Relaxed structures from a DFT study of interstitial W in BAs (F-43m)

They can include metastable forms and reference structures, such as a clean host or a free molecule. Learned potentials proposed many of the starting structures, and made any amorphous part.

A periodic cell (As27B27W, charge -1, net moment 1 μB), relaxed in r2SCAN with forces of up to 0.31 eV/Å left:
55
Lattice="-7.1767 0 7.1767 0 7.1767 7.1767 -7.1767 7.1767 0" pbc="T T T"
B -2.402 2.399 0.018
B -4.803 4.799 0.022
B -2.365 0.043 2.405
B -4.795 2.402 2.417
B -0.06 2.37 2.357
B -7.165 4.829 2.41
B -2.409 4.788 2.403
B -4.827 7.136 2.355
As -3.6 3.595 3.603
As -5.989 6.005 3.602
As -8.366 8.384 3.6
B -5.022 9.347 4.714
B -4.806 0.031 4.82
B -7.174 2.395 4.821
B -4.793 4.798 4.803
B -7.155 7.218 4.82
B -2.422 7.172 4.802
B -9.575 9.579 4.802
B -7.203 11.952 4.807
B -9.495 4.892 4.89
As -5.992 3.599 5.999
As -8.332 6.043 6.003
As -3.6 5.994 6.001
As -10.775 8.383 5.998
As -8.381 10.776 6.001
As -6.006 8.371 6.087
B -4.803 2.397 7.18
B -7.185 4.794 7.209
B -2.378 4.82 7.164
B -9.579 7.191 7.209
B -4.799 7.163 7.236
B -0.017 7.182 7.169
B -7.215 9.579 7.238
As -10.763 10.793 8.242
As -8.392 3.587 8.368
As -10.786 5.98 8.369
As -5.989 5.971 8.418
As -13.175 8.376 8.362
As -8.406 8.391 8.42
As -3.594 8.381 8.384
As -5.996 10.78 8.389
As -8.379 13.172 8.38
B -4.657 4.944 9.513
B -9.468 9.688 9.529
B -7.196 7.181 9.604
As -8.39 5.983 10.779
As -10.918 8.217 10.8
As -5.993 8.386 10.789
As -13.342 10.626 10.811
W -10.871 10.701 10.781
As -8.256 10.804 10.785
As -10.746 13.31 10.78
As -8.404 8.387 13.149
As -13.164 13.149 13.15
As -10.659 10.9 13.275

A periodic cell (As64B64W, charge -1, net moment 1 μB), relaxed in r2SCAN with forces of up to 0.12 eV/Å left:
129
Lattice="-9.5689 0 9.5689 0 9.5689 9.5689 -9.5689 9.5689 0" pbc="T T T"
B -4.757 4.769 0.026
B -7.201 7.205 0.028
B -2.382 0.015 2.385
B -4.777 2.402 2.39
B -7.171 4.793 2.39
B -9.562 7.185 2.391
As -3.579 3.599 3.583
As -5.973 5.989 3.585
As -8.365 8.382 3.584
As -10.754 10.777 3.583
B -0.03 4.763 4.748
B -7.196 11.932 4.747
B -4.749 0.042 4.759
B -7.17 2.402 4.782
B -2.385 2.401 4.78
B -9.564 4.793 4.781
B -4.777 4.792 4.779
B -11.916 7.22 4.756
B -7.171 7.185 4.779
B -9.56 9.579 4.779
As -5.973 3.598 5.976
As -8.365 5.988 5.976
As -3.581 5.988 5.975
As -10.744 8.397 5.973
As -5.975 8.379 5.977
As -13.136 10.785 5.974
As -8.376 10.765 5.972
As -10.767 13.154 5.973
B -7.201 0.047 7.204
B -9.563 2.402 7.172
B -4.778 2.401 7.171
B -11.923 4.772 7.192
B -7.169 4.791 7.172
B -2.385 4.792 7.172
B -9.561 7.186 7.17
B -4.777 7.185 7.171
B -0.021 7.197 7.194
B -11.941 9.589 7.17
B -7.169 9.577 7.172
B -4.762 11.94 7.193
B -9.565 11.969 7.174
B -7.249 14.259 7.186
B -14.346 7.257 7.254
As -8.365 3.597 8.367
As -10.748 5.987 8.375
As -5.973 5.989 8.366
As -13.129 8.399 8.375
As -8.364 8.381 8.368
As -3.581 8.38 8.368
As -15.544 10.783 8.38
As -10.755 10.775 8.368
As -5.972 10.765 8.379
As -13.149 13.165 8.368
As -8.386 13.154 8.407
As -10.766 15.558 8.379
B -9.565 0.007 9.563
B -11.956 2.403 9.561
B -7.169 2.402 9.563
B -9.56 4.794 9.561
B -4.777 4.794 9.563
B -11.947 7.181 9.569
B -7.167 7.186 9.562
B -2.384 7.184 9.562
B -14.348 9.579 9.566
B -9.561 9.576 9.565
B -4.777 9.579 9.561
B -11.955 11.968 9.567
B -7.169 11.96 9.579
B -9.578 14.365 9.584
As -8.373 5.987 10.748
As -5.969 8.396 10.746
As -13.137 15.563 10.749
As -10.757 3.599 10.755
As -13.141 5.984 10.767
As -15.547 8.388 10.765
As -10.754 8.377 10.761
As -17.934 10.772 10.757
As -13.15 10.769 10.759
As -8.365 10.768 10.765
As -3.582 10.777 10.758
As -15.545 13.156 10.75
As -10.765 13.166 10.769
As -5.973 13.156 10.772
As -8.38 15.56 10.773
As -10.758 17.95 10.761
B -7.188 4.773 11.924
B -4.744 7.222 11.911
B -14.353 11.957 11.947
B -9.561 2.402 11.95
B -11.955 4.793 11.954
B -14.347 7.183 11.955
B -9.564 7.177 11.954
B -16.739 9.574 11.954
B -11.952 9.574 11.957
B -7.166 9.579 11.956
B -9.564 11.968 11.96
B -11.957 14.363 11.959
As -15.519 15.569 12.982
As -10.767 5.983 13.139
As -8.376 8.389 13.146
As -15.547 10.761 13.139
As -5.971 10.782 13.146
As -13.147 13.139 13.145
As -17.934 13.164 13.144
As -10.751 15.563 13.145
As -13.144 17.958 13.147
As -13.151 8.379 13.152
As -10.757 10.77 13.157
As -8.367 13.165 13.154
B -11.953 7.182 14.347
B -7.184 7.262 14.309
B -14.348 9.574 14.348
B -14.256 14.384 14.267
B -9.566 9.579 14.354
B -11.95 11.959 14.356
As -10.764 8.385 15.547
As -13.144 10.762 15.548
As -8.378 10.785 15.548
As -10.751 13.155 15.549
W -15.542 15.556 15.535
As -12.99 15.555 15.523
As -15.6 13.006 15.581
As -18.092 15.519 15.555
As -15.545 18.118 15.555
B -11.955 9.573 16.741
As -10.76 10.773 17.935
As -13.153 13.167 17.934
As -17.939 17.948 17.938
As -15.524 15.583 18.092

A periodic cell (As64B64W, charge +1, net moment 1 μB), relaxed in r2SCAN with forces of up to 0.10 eV/Å left:
129
Lattice="-9.5689 0 9.5689 0 9.5689 9.5689 -9.5689 9.5689 0" pbc="T T T"
B -4.758 4.766 0.017
B -7.195 7.204 0.017
B -0.019 2.374 2.367
B -2.401 4.775 2.378
B -4.788 7.174 2.387
B -7.185 9.563 2.381
As -3.592 3.586 3.582
As -5.983 5.979 3.584
As -8.375 8.371 3.583
As -10.774 10.756 3.577
B -0.071 4.728 4.723
B -7.231 11.895 4.727
B -4.754 0.025 4.759
B -2.399 2.385 4.772
B -4.788 4.781 4.776
B -11.936 7.206 4.761
B -7.18 7.174 4.777
B -2.397 7.169 4.777
B -9.577 9.563 4.772
B -4.791 9.564 4.777
As -5.983 3.587 5.973
As -8.373 5.979 5.975
As -3.595 5.976 5.971
As -10.753 8.386 5.975
As -5.985 8.367 5.972
As -8.395 10.742 5.969
As -13.144 10.776 5.976
As -10.788 13.134 5.97
B -7.273 14.26 7.099
B -7.194 0.023 7.2
B -4.787 2.392 7.169
B -11.939 4.767 7.199
B -7.18 4.781 7.169
B -2.399 4.782 7.167
B -9.569 7.174 7.169
B -4.789 7.171 7.168
B -0.045 7.194 7.192
B -11.937 9.593 7.172
B -7.18 9.563 7.166
B -2.399 9.563 7.171
B -4.768 11.917 7.191
B -9.566 11.965 7.166
B -14.247 7.284 7.272
As -8.376 3.586 8.365
As -10.755 5.981 8.38
As -5.984 5.976 8.362
As -13.09 8.437 8.437
As -8.373 8.369 8.366
As -3.595 8.367 8.363
As -5.984 10.749 8.376
As -15.549 10.776 8.38
As -10.751 10.778 8.375
As -13.159 13.155 8.367
As -8.378 13.152 8.392
As -10.781 15.546 8.377
B -7.184 2.385 9.556
B -9.578 4.777 9.556
B -4.79 4.782 9.559
B -11.936 7.176 9.591
B -7.179 7.17 9.559
B -2.399 7.174 9.558
B -14.355 9.592 9.589
B -9.561 9.569 9.566
B -4.787 9.563 9.557
B -0.009 9.563 9.559
B -11.96 11.968 9.566
B -7.166 11.957 9.571
B -2.399 11.953 9.556
B -9.573 14.365 9.57
As -10.775 3.582 10.748
As -8.397 5.973 10.737
As -5.982 8.38 10.743
As -17.947 10.756 10.749
As -15.556 13.134 10.738
As -13.149 15.547 10.745
As -13.146 5.98 10.771
As -15.551 8.385 10.772
As -10.75 8.377 10.777
As -13.152 10.778 10.774
As -8.37 10.766 10.764
As -3.595 10.76 10.752
As -10.763 13.161 10.764
As -5.978 13.152 10.768
As -8.378 15.553 10.768
As -10.772 17.935 10.755
B -7.232 4.73 11.887
B -4.764 7.198 11.909
B -2.398 9.565 11.946
B -9.565 7.168 11.962
B -11.962 9.568 11.965
B -7.165 9.572 11.954
B -14.361 11.963 11.959
B -9.567 11.963 11.961
B -4.781 11.96 11.954
B -11.958 14.364 11.954
B -7.176 14.354 11.955
B -9.571 16.75 11.955
As -15.575 15.519 12.939
As -10.789 5.972 13.129
As -15.557 10.744 13.132
As -5.977 10.772 13.147
As -17.966 13.132 13.127
As -13.139 13.152 13.15
As -10.758 15.552 13.148
As -13.159 17.938 13.142
As -13.161 8.368 13.153
As -8.377 8.393 13.151
As -10.765 10.766 13.157
As -8.372 13.159 13.154
B -7.264 7.101 14.257
B -7.177 11.96 14.349
B -14.426 14.267 14.254
B -9.575 9.572 14.362
B -11.958 11.957 14.361
B -9.571 14.354 14.35
As -10.782 8.378 15.544
As -13.152 10.749 15.543
As -8.377 10.771 15.548
As -15.586 12.953 15.522
As -10.76 13.152 15.549
As -18.153 15.509 15.522
W -15.564 15.534 15.524
As -13.017 15.632 15.622
As -15.462 18.085 15.626
B -9.571 11.959 16.744
As -10.771 10.759 17.93
As -13.162 13.149 17.931
As -17.95 17.937 17.933
As -15.473 15.625 18.073

A periodic cell (As27B27W, charge +2), relaxed in HSE06 with forces of up to 0.13 eV/Å left:
55
Lattice="-7.1767 0 7.1767 0 7.1767 7.1767 -7.1767 7.1767 0" pbc="T T T"
B -0.069 2.34 2.348
B -4.862 7.126 2.346
B -2.38 0.016 2.383
B -4.801 2.4 2.406
B -7.186 4.815 2.384
B -2.418 4.781 2.399
As -3.609 3.591 3.593
As -6.011 5.983 3.596
As -8.391 8.369 3.597
B -4.909 9.465 4.704
B -4.818 0.012 4.809
B -7.188 2.381 4.81
B -2.417 2.395 4.789
B -4.806 4.783 4.789
B -0.049 4.798 4.804
B -2.401 7.148 4.804
B -7.173 7.204 4.795
B -9.457 4.909 4.883
As -6.008 3.591 5.977
As -3.611 5.98 5.979
As -10.786 8.371 5.977
As -5.994 8.386 6.047
As -8.396 10.764 5.981
As -8.314 6.066 6.084
B -4.857 2.345 7.128
B -2.399 4.801 7.149
B -7.171 4.776 7.212
B -9.603 7.205 7.212
B -4.778 7.172 7.203
B -0.038 7.161 7.163
B -7.207 9.599 7.207
B -2.391 9.551 7.192
B -4.824 11.98 7.189
As -10.817 10.741 8.164
As -13.202 8.349 8.344
As -8.396 3.589 8.373
As -10.788 5.978 8.373
As -5.99 5.996 8.398
As -8.389 8.385 8.397
As -3.606 8.381 8.387
As -5.995 10.772 8.387
As -8.401 13.15 8.366
B -4.878 4.659 9.477
B -9.722 9.495 9.483
B -7.197 7.182 9.601
As -8.398 5.976 10.767
As -10.851 8.177 10.754
As -5.996 8.381 10.769
As -13.369 10.707 10.753
W -10.768 10.78 10.751
As -8.252 10.89 10.872
As -10.66 13.306 10.869
As -8.403 8.37 13.143
As -13.181 13.149 13.143
As -10.696 10.851 13.285

A periodic cell (As27B27W, charge +1, net moment 1 μB), relaxed in HSE06:
55
Lattice="-7.1767 0 7.1767 0 7.1767 7.1767 -7.1767 7.1767 0" pbc="T T T"
B -2.396 2.378 0.018
B -2.386 0.013 2.388
B -0.069 2.344 2.354
B -4.803 2.397 2.404
B -7.187 4.813 2.388
B -2.419 4.781 2.4
B -4.856 7.128 2.353
As -3.61 3.59 3.593
As -6.013 5.984 3.591
As -8.392 8.364 3.591
B -4.897 9.477 4.724
B -4.815 0.012 4.809
B -7.189 2.386 4.809
B -2.416 2.391 4.79
B -4.809 4.783 4.79
B -0.049 4.795 4.805
B -2.404 7.15 4.804
B -7.171 7.205 4.8
B -9.47 4.902 4.895
As -6.01 3.59 5.981
As -3.611 5.981 5.981
As -10.786 8.367 5.98
As -5.995 8.384 6.026
As -8.395 10.765 5.982
As -8.319 6.054 6.064
B -4.848 2.351 7.133
B -7.173 4.783 7.215
B -2.399 4.8 7.151
B -9.592 7.202 7.213
B -4.783 7.177 7.2
B -0.036 7.164 7.165
B -7.2 9.593 7.202
B -4.823 11.979 7.194
As -10.811 10.743 8.178
As -13.198 8.355 8.349
As -8.397 3.585 8.37
As -10.791 5.979 8.37
As -5.989 5.994 8.395
As -8.385 8.387 8.396
As -3.601 8.378 8.383
As -6 10.775 8.383
As -8.401 13.151 8.368
B -4.874 4.697 9.492
B -9.676 9.507 9.5
B -7.195 7.182 9.601
As -10.837 8.184 10.743
As -13.367 10.718 10.743
W -10.804 10.755 10.736
As -8.398 5.978 10.769
As -5.997 8.38 10.775
As -8.269 10.865 10.845
As -10.682 13.286 10.851
As -8.405 8.374 13.145
As -13.179 13.148 13.145
As -10.701 10.853 13.284

A periodic cell (As27B27W), relaxed in HSE06 with forces of up to 0.27 eV/Å left:
55
Lattice="-7.1767 0 7.1767 0 7.1767 7.1767 -7.1767 7.1767 0" pbc="T T T"
B -2.402 2.404 0.021
B -4.82 4.815 0.033
B -2.391 0.021 2.408
B -4.798 2.408 2.415
B -0.071 2.355 2.356
B -7.174 4.83 2.403
B -2.411 4.79 2.404
B -4.824 7.143 2.357
As -3.599 3.6 3.603
As -5.989 6.003 3.596
As -8.384 8.371 3.599
B -4.915 9.443 4.708
B -4.815 0.036 4.83
B -7.171 2.397 4.827
B -2.405 2.4 4.802
B -4.793 4.797 4.802
B -0.035 4.794 4.811
B -7.146 7.223 4.808
B -2.401 7.166 4.812
B -9.507 4.915 4.918
As -5.987 3.599 6
As -8.29 6.039 6.029
As -3.596 5.994 5.997
As -10.774 8.377 5.997
As -5.986 8.398 6.035
As -8.385 10.777 5.997
B -4.811 2.372 7.163
B -7.157 4.796 7.223
B -2.389 4.813 7.17
B -9.571 7.189 7.201
B -4.78 7.186 7.215
B -0.028 7.182 7.178
B -7.198 9.593 7.218
As -10.779 10.761 8.227
As -8.391 3.593 8.369
As -10.783 5.985 8.369
As -5.976 5.993 8.414
As -13.179 8.371 8.362
As -8.387 8.384 8.403
As -3.594 8.389 8.389
As -5.997 10.787 8.391
As -8.392 13.17 8.383
B -4.843 4.734 9.523
B -7.187 7.188 9.61
B -9.531 9.597 9.565
As -13.361 10.709 10.743
As -8.39 5.986 10.78
As -10.837 8.209 10.761
As -5.991 8.388 10.791
W -10.842 10.745 10.768
As -8.253 10.796 10.776
As -10.708 13.301 10.867
As -8.403 8.393 13.157
As -13.175 13.159 13.158
As -10.679 10.915 13.297

A periodic cell (As27B27W, charge -1, net moment 1 μB), relaxed in HSE06 with forces of up to 0.14 eV/Å left:
55
Lattice="-7.1767 0 7.1767 0 7.1767 7.1767 -7.1767 7.1767 0" pbc="T T T"
B -2.41 2.398 0.013
B -4.807 4.793 0.015
B -0.067 2.369 2.343
B -4.833 7.132 2.341
B -2.356 0.052 2.409
B -4.797 2.404 2.423
B -7.159 4.839 2.41
B -2.417 4.784 2.399
As -3.603 3.598 3.609
As -5.985 6.014 3.604
As -8.359 8.394 3.605
B -5.033 9.333 4.711
B -4.801 0.032 4.82
B -7.173 2.399 4.821
B -4.793 4.804 4.806
B -7.148 7.228 4.825
B -2.429 7.168 4.8
B -9.572 9.585 4.806
B -7.204 11.942 4.801
B -9.488 4.899 4.891
As -5.993 3.607 5.999
As -3.602 5.996 6.007
As -8.322 6.051 6.005
As -10.77 8.386 5.998
As -8.378 10.776 6.008
As -6.005 8.37 6.102
B -4.801 2.401 7.174
B -7.185 4.794 7.213
B -2.371 4.827 7.168
B -9.579 7.189 7.209
B -4.799 7.16 7.249
B -7.217 9.578 7.248
As -10.756 10.795 8.238
As -8.404 3.587 8.359
As -10.791 5.974 8.359
As -5.988 5.964 8.428
As -13.177 8.379 8.351
As -8.406 8.383 8.426
As -3.597 8.384 8.393
As -5.995 10.781 8.394
As -8.371 13.184 8.379
B -4.644 4.937 9.524
B -9.463 9.696 9.535
B -7.197 7.175 9.614
As -8.4 5.972 10.78
As -10.937 8.202 10.801
As -5.995 8.384 10.791
As -13.348 10.608 10.807
W -10.874 10.684 10.78
As -8.252 10.811 10.781
As -10.734 13.312 10.78
As -8.412 8.391 13.139
As -13.163 13.142 13.138
As -10.659 10.901 13.26
B -7.192 7.185 14.329

A periodic cell (As27B27W, charge +4, net moment 2 μB), relaxed in HSE06 with forces of up to 0.14 eV/Å left:
55
Lattice="-7.1767 0 7.1767 0 7.1767 7.1767 -7.1767 7.1767 0" pbc="T T T"
B -2.361 2.359 0.023
B -4.816 4.814 0.023
B -7.177 7.175 0.015
B -2.359 0.031 2.363
B -4.78 2.395 2.4
B -0.033 2.357 2.362
B -7.144 4.816 2.362
B -2.396 4.777 2.4
B -4.818 7.142 2.363
As -3.588 3.587 3.586
As -5.974 5.971 3.594
As -8.379 8.378 3.594
B -7.176 7.175 4.75
B -4.822 0.029 4.824
B -7.148 2.354 4.824
B -2.399 2.398 4.782
B -4.777 4.774 4.782
B -0.029 4.819 4.824
B -9.494 4.851 4.786
B -2.355 7.144 4.824
B -4.859 9.499 4.786
As -5.975 3.59 5.973
As -8.336 6.016 6.039
As -3.593 5.971 5.973
As -6.016 8.335 6.038
As -10.76 8.378 5.973
As -8.378 10.759 5.973
B -4.819 2.358 7.148
B -2.358 4.815 7.148
B -7.17 4.753 7.182
B -9.598 7.183 7.183
B -4.756 7.167 7.183
B -7.184 9.597 7.183
As -10.765 10.763 8.181
As -8.379 3.593 8.38
As -10.758 5.971 8.381
As -6.001 6.002 8.357
As -8.352 8.348 8.357
As -13.161 8.367 8.371
As -3.595 8.378 8.381
As -5.974 10.756 8.38
As -8.369 13.159 8.371
B -4.802 4.79 9.5
B -9.552 9.559 9.501
B -7.177 7.175 9.594
As -8.377 5.972 10.76
As -10.789 8.183 10.789
As -5.976 8.377 10.761
As -13.342 10.741 10.785
W -10.765 10.763 10.783
As -8.188 10.785 10.786
As -10.74 13.344 10.79
As -8.363 8.361 13.165
As -13.166 13.165 13.165
As -10.764 10.764 13.337

A periodic cell (As27B27W, charge -2), relaxed in HSE06 with forces of up to 0.17 eV/Å left:
55
Lattice="-7.1767 0 7.1767 0 7.1767 7.1767 -7.1767 7.1767 0" pbc="T T T"
B -2.384 2.375 0.032
B -4.784 4.797 0.031
B -7.177 7.173 0.017
B -2.39 0.015 2.384
B -0.024 2.389 2.384
B -7.153 4.784 2.382
B -4.791 7.154 2.382
As -3.587 3.586 3.577
As -5.983 5.982 3.577
As -8.374 8.367 3.578
B -7.152 2.359 4.81
B -4.787 4.778 4.787
B -0.027 4.812 4.818
B -11.968 7.197 4.814
B -7.177 7.176 4.779
B -2.384 7.153 4.807
B -9.568 9.57 4.791
B -9.495 4.752 4.928
B -4.844 9.6 4.931
As -5.982 3.586 5.98
As -8.382 5.992 5.96
As -3.592 5.967 5.982
As -10.761 8.385 5.986
As -5.974 8.365 5.954
As -8.375 10.762 5.985
B -4.795 2.391 7.167
B -7.191 4.792 7.157
B -2.388 4.78 7.169
B -9.562 7.186 7.178
B -4.79 7.17 7.171
B -7.159 9.561 7.161
As -8.372 3.595 8.349
As -5.99 5.975 8.333
As -8.353 8.372 8.34
As -10.759 10.749 8.261
As -5.977 10.756 8.349
As -10.75 5.993 8.357
As -13.152 8.382 8.378
As -3.599 8.359 8.355
As -8.382 13.143 8.378
B -7.171 7.172 9.546
B -9.564 4.787 9.573
B -4.882 4.905 9.614
B -9.503 9.451 9.575
B -4.787 9.561 9.572
As -10.724 8.235 10.719
W -10.765 10.763 10.738
As -10.81 13.289 10.728
As -8.371 5.988 10.761
As -5.977 8.359 10.761
As -13.307 10.79 10.765
As -8.228 10.753 10.774
As -8.383 8.37 13.156
As -13.146 13.152 13.159
As -10.76 10.761 13.296

A periodic cell (As27B27W, charge +3, net moment 1 μB), relaxed in HSE06 with forces of up to 0.10 eV/Å left:
55
Lattice="-7.1767 0 7.1767 0 7.1767 7.1767 -7.1767 7.1767 0" pbc="T T T"
B -2.368 2.369 0.015
B -4.808 4.804 0.015
B -7.177 7.175 0.003
B -2.359 0.026 2.364
B -4.78 2.395 2.401
B -0.03 2.357 2.363
B -7.146 4.816 2.363
B -2.396 4.778 2.401
B -4.817 7.147 2.364
As -3.588 3.587 3.588
As -5.979 5.976 3.593
As -8.375 8.373 3.593
B -4.809 0.022 4.816
B -7.152 2.366 4.818
B -2.397 2.395 4.785
B -4.78 4.777 4.785
B -0.025 4.807 4.818
B -9.469 4.874 4.782
B -7.177 7.175 4.767
B -2.367 7.151 4.816
B -4.884 9.476 4.781
As -5.979 3.589 5.975
As -3.59 5.976 5.974
As -10.763 8.374 5.974
As -8.374 10.76 5.975
As -8.333 6.02 6.055
As -6.02 8.33 6.054
B -4.82 2.355 7.136
B -2.356 4.818 7.136
B -7.162 4.759 7.197
B -9.593 7.19 7.196
B -4.76 7.16 7.196
B -7.191 9.591 7.197
As -10.765 10.763 8.148
As -8.378 3.591 8.379
As -10.761 5.971 8.379
As -5.989 5.992 8.383
As -13.162 8.367 8.362
As -8.364 8.358 8.383
As -3.592 8.378 8.379
As -5.975 10.759 8.379
As -8.367 13.159 8.362
B -4.768 4.746 9.476
B -9.586 9.603 9.476
B -7.177 7.175 9.6
As -8.378 5.973 10.764
As -10.829 8.195 10.815
As -5.975 8.377 10.765
As -13.334 10.705 10.811
W -10.765 10.763 10.753
As -8.196 10.822 10.812
As -10.701 13.331 10.816
As -8.369 8.367 13.155
As -13.161 13.159 13.155
As -10.764 10.764 13.291

A periodic cell (As27B27W, charge +2, net moment 2 μB), relaxed in HSE06 with forces of up to 0.12 eV/Å left:
55
Lattice="-7.1767 0 7.1767 0 7.1767 7.1767 -7.1767 7.1767 0" pbc="T T T"
B -2.366 2.368 0.025
B -4.811 4.806 0.026
B -7.177 7.174 0.008
B -2.364 0.024 2.368
B -4.781 2.394 2.401
B -0.029 2.36 2.366
B -7.149 4.812 2.368
B -2.395 4.779 2.401
B -4.814 7.148 2.368
As -3.588 3.586 3.588
As -5.979 5.978 3.589
As -8.374 8.371 3.589
B -4.808 0.021 4.821
B -7.155 2.368 4.821
B -2.395 2.393 4.784
B -4.781 4.779 4.784
B -0.022 4.806 4.82
B -9.496 4.851 4.815
B -7.176 7.175 4.769
B -2.369 7.152 4.82
B -4.857 9.502 4.81
As -5.98 3.59 5.978
As -8.338 6.011 6.025
As -3.592 5.976 5.977
As -6.012 8.339 6.023
As -10.761 8.373 5.978
As -8.374 10.76 5.977
B -4.816 2.359 7.142
B -2.361 4.812 7.143
B -7.167 4.767 7.191
B -9.585 7.183 7.19
B -4.766 7.168 7.189
B -7.184 9.585 7.189
As -10.765 10.761 8.171
As -8.375 3.59 8.376
As -10.763 5.974 8.376
As -5.993 5.996 8.375
As -13.161 8.368 8.366
As -8.358 8.355 8.374
As -3.589 8.376 8.376
As -5.978 10.761 8.376
As -8.37 13.158 8.366
B -4.795 4.772 9.488
B -9.566 9.569 9.487
B -7.176 7.175 9.6
W -10.767 10.763 10.745
As -8.377 5.974 10.769
As -10.797 8.203 10.786
As -5.976 8.377 10.769
As -13.327 10.732 10.783
As -8.206 10.797 10.788
As -10.727 13.323 10.794
As -8.37 8.368 13.162
As -13.16 13.159 13.162
As -10.763 10.766 13.309

A periodic cell (As27B27W, charge +2), relaxed in HSE06 with forces of up to 0.27 eV/Å left:
55
Lattice="-7.1767 0 7.1767 0 7.1767 7.1767 -7.1767 7.1767 0" pbc="T T T"
B -2.371 2.373 0.005
B -4.805 4.8 0.005
B -2.346 0.025 2.36
B -0.034 2.342 2.357
B -4.779 2.396 2.398
B -7.146 4.829 2.36
B -2.398 4.777 2.397
B -4.832 7.144 2.357
As -3.588 3.587 3.588
As -5.987 5.986 3.594
As -8.367 8.364 3.594
B -4.794 0.015 4.796
B -7.158 2.38 4.799
B -2.394 2.392 4.784
B -4.783 4.781 4.784
B -0.02 4.793 4.799
B -9.433 4.913 4.797
B -7.175 7.177 4.795
B -2.382 7.156 4.796
B -4.916 9.439 4.781
As -5.984 3.591 5.975
As -3.592 5.981 5.974
As -10.761 8.368 5.974
As -8.37 10.759 5.975
As -8.326 6.023 6.093
As -6.019 8.336 6.088
B -4.822 2.352 7.127
B -2.358 4.818 7.13
B -7.152 4.762 7.217
B -9.59 7.199 7.215
B -4.762 7.153 7.215
B -7.199 9.59 7.216
As -10.768 10.761 8.137
As -13.169 8.36 8.346
As -8.363 13.164 8.347
As -8.377 3.583 8.378
As -10.769 5.974 8.378
As -5.975 5.979 8.407
As -8.376 8.372 8.407
As -3.584 8.376 8.379
As -5.975 10.767 8.379
B -4.771 4.729 9.487
B -9.6 9.604 9.488
B -7.176 7.175 9.604
W -10.761 10.767 10.741
As -8.381 5.971 10.765
As -10.883 8.203 10.819
As -5.972 8.379 10.765
As -13.328 10.657 10.81
As -8.206 10.875 10.82
As -10.641 13.319 10.827
As -8.376 8.373 13.134
As -13.155 13.152 13.134
As -10.757 10.77 13.266
B -7.178 7.174 14.33

A periodic cell (As27B27W, charge +2), relaxed in DD-RSH-CAM with forces of up to 0.20 eV/Å left:
55
Lattice="-7.1767 0 7.1767 0 7.1767 7.1767 -7.1767 7.1767 0" pbc="T T T"
B -0.067 2.341 2.349
B -4.861 7.127 2.347
B -2.381 0.016 2.382
B -4.801 2.4 2.406
B -7.186 4.814 2.382
B -2.417 4.782 2.399
As -3.609 3.591 3.592
As -6.011 5.983 3.596
As -8.391 8.369 3.597
B -4.909 9.465 4.709
B -4.819 0.013 4.809
B -7.188 2.38 4.81
B -2.417 2.396 4.789
B -4.806 4.783 4.789
B -0.049 4.8 4.806
B -2.399 7.148 4.805
B -7.174 7.203 4.794
B -9.462 4.905 4.878
As -6.007 3.591 5.976
As -3.611 5.98 5.979
As -10.786 8.372 5.977
As -5.995 8.386 6.049
As -8.396 10.765 5.98
As -8.317 6.063 6.081
B -4.855 2.347 7.13
B -2.397 4.802 7.149
B -7.173 4.775 7.21
B -9.604 7.204 7.21
B -4.778 7.17 7.202
B -0.036 7.163 7.165
B -7.209 9.599 7.207
B -2.392 9.551 7.192
B -4.825 11.98 7.19
As -10.813 10.744 8.166
As -13.2 8.351 8.346
As -8.396 3.59 8.373
As -10.788 5.978 8.373
As -5.991 5.996 8.397
As -8.39 8.383 8.396
As -3.607 8.382 8.387
As -5.995 10.771 8.386
As -8.4 13.151 8.366
B -4.878 4.662 9.477
B -9.719 9.495 9.483
B -7.198 7.182 9.6
W -10.772 10.776 10.749
As -8.398 5.976 10.767
As -10.848 8.178 10.757
As -5.996 8.381 10.769
As -13.367 10.71 10.756
As -8.252 10.886 10.868
As -10.664 13.307 10.866
As -8.402 8.37 13.144
As -13.181 13.151 13.145
As -10.699 10.849 13.287

A periodic cell (As27B27W, charge +1, net moment 1 μB), relaxed in DD-RSH-CAM with forces of up to 0.17 eV/Å left:
55
Lattice="-7.1767 0 7.1767 0 7.1767 7.1767 -7.1767 7.1767 0" pbc="T T T"
B -2.396 2.377 0.019
B -2.386 0.014 2.387
B -0.067 2.346 2.356
B -4.803 2.397 2.405
B -7.187 4.813 2.387
B -2.419 4.781 2.4
B -4.855 7.13 2.354
As -3.61 3.59 3.593
As -6.012 5.984 3.591
As -8.392 8.364 3.591
B -4.896 9.478 4.73
B -4.816 0.012 4.809
B -7.189 2.384 4.809
B -2.416 2.391 4.79
B -4.809 4.783 4.79
B -0.048 4.796 4.806
B -7.172 7.204 4.799
B -2.403 7.15 4.806
B -9.474 4.898 4.891
As -6.009 3.59 5.98
As -3.611 5.981 5.981
As -10.786 8.367 5.98
As -5.996 8.383 6.027
As -8.395 10.765 5.981
As -8.322 6.051 6.061
B -4.846 2.353 7.134
B -7.174 4.782 7.213
B -2.398 4.801 7.151
B -9.594 7.2 7.212
B -4.783 7.176 7.2
B -0.035 7.165 7.167
B -7.202 9.593 7.202
B -4.825 11.979 7.195
As -10.809 10.745 8.179
As -13.197 8.356 8.35
As -8.397 3.585 8.371
As -10.791 5.978 8.371
As -5.99 5.993 8.394
As -8.386 8.386 8.394
As -3.603 8.377 8.383
As -6 10.774 8.383
As -8.4 13.152 8.368
B -4.873 4.701 9.492
B -9.672 9.507 9.5
B -7.195 7.182 9.601
As -10.835 8.186 10.745
As -13.364 10.721 10.746
W -10.805 10.754 10.735
As -8.398 5.978 10.768
As -5.998 8.379 10.774
As -8.268 10.861 10.841
As -10.685 13.287 10.848
As -8.404 8.374 13.146
As -13.18 13.149 13.146
As -10.704 10.851 13.286
